Calculated properties

tetragonal Ba-Zn-Ga compound BaZn3Ga (space group I4mm, tetragonal); PBEsol; formation energy -0.26 eV/atom
orthorhombic lithium silver selenide (LiAgSe) (space group Cmme, orthorhombic); HSE06; formation energy -0.78 eV/atom
Zr2N2Se (space group P-3m1); HSE06 (remark: doubtful: it includes the strain energy of another functional's geometry); formation energy -1.83 eV/atom
rhombohedral Sr-Ga-Al compound Sr4Ga2Al (space group R-3m, rhombohedral); SevenNet-0 (machine-learned potential); formation energy -0.22 eV/atom
rhombohedral francium bismuth bromide (FrBiBr6) (space group R-3, rhombohedral); r²SCAN; formation energy -0.95 eV/atom
LiBa4AuC2O10 (space group I-42m); MACE-MPA-0 (machine-learned potential); formation energy -2.22 eV/atom
orthorhombic Ba-Ag-Zn-Sn compound BaAg2ZnSn (space group Imm2, orthorhombic); HSE06 (remark: doubtful: it includes the strain energy of another functional's geometry); formation energy -0.31 eV/atom
Cu5In (space group P-62m); SevenNet-0 (machine-learned potential); formation energy 0.03 eV/atom
tetragonal Hf-Rh-Zn compound Hf4RhZn (space group P4/mmm, tetragonal); optB88-vdW (remark: doubtful: it includes the strain energy of another functional's geometry); formation energy -0.43 eV/atom
Ca2CdTe2S (space group Immm); r²SCAN; formation energy -1.53 eV/atom
orthorhombic Ti-Ni-Ga compound Ti2Ni2Ga (space group Cmmm, orthorhombic); SevenNet-l3i5 (machine-learned potential) (remark: doubtful: it relaxed to a cell whose proportions differ from the given one's by over 8%); formation energy -0.54 eV/atom
monoclinic MgHg2PbTe2S2 (space group C2, monoclinic); LDA (remark: doubtful: it includes the strain energy of another functional's geometry); formation energy -0.40 eV/atom
hexagonal barium strontium gallium silicide (BaSr3Ga4Si4) (space group P-6m2, hexagonal); WC (remark: doubtful: it includes the strain energy of another functional's geometry); formation energy -0.47 eV/atom
IrRh3 (space group P4/mmm); MS2 (remark: doubtful: it includes the strain energy of another functional's geometry); formation energy 0.00 eV/atom
tetragonal cesium lithium chloride (CsLiCl2) (space group P4/nmm, tetragonal); HSE06; formation energy -2.01 eV/atom
trigonal calcium tin fluoride (CaSnF6) (space group P312, trigonal); PBEsol; formation energy -3.06 eV/atom
orthorhombic Ti-Rh-Zn compound TiRh2Zn (space group Pmmm, orthorhombic); HSE06; formation energy -0.97 eV/atom
Cs2MoOF5 (space group I4mm); LDA (remark: doubtful: it includes the strain energy of another functional's geometry); formation energy -2.80 eV/atom
PtAl (space group C2/m); optB86b-vdW (remark: doubtful: it includes the strain energy of another functional's geometry); formation energy -0.98 eV/atom; vs measured: PtAl (P213): formation enthalpy -199.9 kJ/mol (quoted from the de Boer and Pretorius compilations)
tetragonal Ru2CaGeAs (space group I4mm, tetragonal); PBEsol; formation energy -0.61 eV/atom
zinc-blende CdS; rev-vdW-DF2; formation energy -0.69 eV/atom; vs measured: formation enthalpy -148 kJ/mol (give or take 0.022, at 298 K, by oxide melt solution calorimetry)
tetragonal thallium silver selenide (TlAgSe) (space group P4/nmm, tetragonal); HSE06; formation energy -0.32 eV/atom; vs measured: TlAgSe (Pnma): formation enthalpy -74.3 kJ/mol, or -0.2567 eV/atom (298 K, EMF)
hexagonal Sr-Pd-Cu compound SrPdCu4 (space group P-6m2, hexagonal); optB88-vdW (remark: doubtful: it includes the strain energy of another functional's geometry); formation energy -0.26 eV/atom
monoclinic Al2GaInSb3As (space group Cm, monoclinic); r2SCAN+rVV10 (remark: doubtful: it includes the strain energy of another functional's geometry); formation energy -0.27 eV/atom